Calculated properties

alpha-PbF2 (Pnma), +1% biaxial strain in the (010) plane; SevenNet-0 (machine-learned potential); volume per atom: 17 Å³/atom; vs expt.: unstrained PbF2 (Pnma): volume 16.01 Å³/atom (diffraction)
Sr3ZrHfTiO9 (Amm2), at 6 GPa; LDA; volume per atom: 13 Å³/atom